First-principles data

| Crystal | Space group | System | Method | Remark | Result | measured |
|---|---|---|---|---|---|---|
| rhombohedral CrLiSe2 | R-3m | (11-20) face, 7.3 Å thick layer | PBEsol | - | surface energy 0.8 J/m² | - |
| monoclinic FeRhCaAsP | C2 | - | LDA | - | density of states within about 0.4 eV of the Fermi level 0.621 states/eV per atom | - |
| tetragonal GaNb4Ge | P4/mcc | - | PET-OMAD-S (machine-learned potential) | - | bulk modulus 162 GPa | - |
| rhombohedral CuLaO3 | R-3c | - | HSE06 | - | density of states within about 0.4 eV of the Fermi level 0.184 states/eV per atom | - |
| hexagonal NiZr2P2 | P6_3/mmc | (11-20) face, 5.6 Å thick layer | r2SCAN | - | surface energy 2.1 J/m² | - |
| tetragonal NiMgSi | P4/nmm | (1 0 0) face, 7.7 Å thick layer | LDA | - | work function 4.5 eV | - |
| orthorhombic Cs2As3 | Fmmm | neutral interstitial fluorine (F_i), 30-atom host supercell, Cs-rich regime | LDA | doubtful: it includes the strain energy of another functional's geometry | formation energy -3.7 eV | - |
| trigonal In3Ag3Ni4 | P-3m1 | neutral indium-on-silver antisite (In_Ag) (11-fold site), simulation box of 30 atoms | r2SCAN | - | density of states within about 0.4 eV of the Fermi level 0.552 states/eV per atom | - |
| cubic AlCu7 | Fm-3m | substitutional lead impurity at the aluminum site (Pb_Al), 1 in every 4 substituted | BEEF-vdW | - | density of states within about 0.4 eV of the Fermi level 0.285 states/eV per atom | - |
| cubic Al2Ta3C | P4_132 | substitutional nitrogen impurity at the carbon site (N_C), 1 in every 4 substituted | WC | - | calculated gap between filled and empty levels 0.000 eV | - |
| orthorhombic SnPtS | Pca2_1 | neutral interstitial xenon (Xe_i), 24-atom supercell, elemental reference states | r2SCAN | - | formation energy 10.2 eV | - |
| tetragonal Ga5As2Sb3 | I-4m2 | (1 0 0) face, 8.4 Å thick layer | HSE06 | - | surface energy 0.5 J/m² | - |
| Fe3Si | Fm-3m | Mo substituting for Fe (next to 4 Fe and 4 Si), 4.17% Mo | PBEsol | - | lattice constant a 5.558 Å; mean distance from the doped site to its 8 nearest neighbours 2.484 Å; change in volume per atom 1.615 % | - |
| monoclinic Ni4Pt3Co2Fe3 | Pm | substitutional palladium impurity at the nickel site (Pd_Ni) (next to 4 Fe, 5 Ni and 3 Pt), 1 in every 8 substituted | PBEsol | - | lattice constant a 5.184 Å; lattice constant b 3.629 Å; lattice constant c 8.153 Å; mean distance from the doped site to its 12 nearest neighbours 2.616 Å; change in volume per atom 1.578 % | - |
| orthorhombic CdSr2O3 | Immm | neutral strontium vacancy defect (Vac_Sr), simulation box of 30 atoms | DD-RSH-CAM | - | calculated widest gap near the Fermi level 1.889 eV; calculated gap between filled and empty levels 1.713 eV; net spin moment of the cell 2 μB; largest spin moment on one atom 0.712 μB | - |
| monoclinic SnGeTe2 | C2 | neutral germanium vacancy defect (Vac_Ge) (site 2 of 3), 36-atom supercell, elemental reference states | r2SCAN+SOC | doubtful: it includes the strain energy of another functional's geometry | formation energy 0.0 eV | - |
| ringwoodite (Mg2SiO4) | - | substitutional bismuth impurity at the magnesium site (Bi_Mg), with 25% bismuth | HSE06 | - | calculated widest gap near the Fermi level 1.398 eV; calculated gap between filled and empty levels 1.068 eV; net spin moment of the cell 1 μB; largest spin moment on one atom 0.209 μB | undoped Mg2SiO4 (forsterite, Pnma): band gap = 8.8 eV (298 K, approximate value) |
| monoclinic ZrHg3Se2Cl6 | P2_1/c | neutral mercury vacancy defect (Vac_Hg) (site 1 of 2), simulation box of 24 atoms | HSE06+D3 | - | calculated widest gap near the Fermi level 1.766 eV; calculated gap between filled and empty levels 1.754 eV; net spin moment of the cell 2 μB; largest spin moment on one atom 0.575 μB | - |
| tetragonal GaPtV | I4mm | (1 1 0) face, 9.8 Å thick layer | LDA | - | calculated band gap 0.0 eV | - |
| trigonal Sn5Te7 | P-3m1 | substitutional bismuth impurity at the tin site (Bi_Sn) (site 2 of 3), 1 in every 15 substituted | r2SCAN+rVV10 | - | substitution energy 0.1 eV | - |
| triclinic Mn2MgP2O8F2 | P-1 | neutral manganese vacancy defect (Vac_Mn) (site 2 of 2), simulation box of 30 atoms | PBEsol+DMFT | - | largest lasting moment of a d shell in the paramagnet 3.907 μB; largest instantaneous moment of a d shell 3.997 μB | - |
| trigonal MgKSbCl6 | P312 | substitutional germanium impurity at the antimony site (Ge_Sb), with 25% germanium | HSEsol | - | calculated widest gap near the Fermi level 2.220 eV; calculated gap between filled and empty levels 1.071 eV; net spin moment of the cell 1 μB; largest spin moment on one atom 0.297 μB | - |
| cubic BaB6 | Pm-3m | - | PBEsol+D3 | - | calculated band gap 0.0 eV | - |
| cubic ReRbKBr6 | F-43m | - | LDA (VWN) | not the ground state | calculated band gap 0.4 eV | - |
| cubic Ni2As | Fm-3m | (1 1 1) face, 9.3 Å thick layer | r2SCAN | - | density of states within about 0.2 eV of the Fermi level 0.776 states/eV per atom | - |
| cubic CuSbSe | P2_13 | substitutional manganese impurity at the antimony site (Mn_Sb), 1 in every 8 substituted | PBEsol | - | substitution energy 0.9 eV | - |
| monoclinic AlVO3 | P2_1/m | (1 0 0) face, 9.8 Å thick layer | PBEsol | not the ground state | net magnetic moment 0.4 μB per atom | - |
| tetragonal Cu2CeSi2 | I4/mmm | - | HISS | - | calculated band gap 0.0 eV | band gap = 0 eV (a metal, no gap) |
| orthorhombic GaZn3Cu | Cmcm | (0 1 0) face, 5.7 Å thick layer | LDA | - | work function 3.9 eV | - |
| rhombohedral ScNa2KBr6 | R3 | substitutional titanium impurity at the scandium site (Ti_Sc), 1 in every 4 substituted | MS0 | - | net spin moment of the cell 0.998 μB; largest spin moment on one atom 0.933 μB | - |
| orthorhombic PbCdAsSb | I2_12_12_1 | - | PET-MAD-S 1.6 (machine-learned potential) | - | bulk modulus 42 GPa | - |
| LaRhNiP2 | P4/nmm | (100) surface, 8.1 Å film | HISS | - | work function 4.0 eV | - |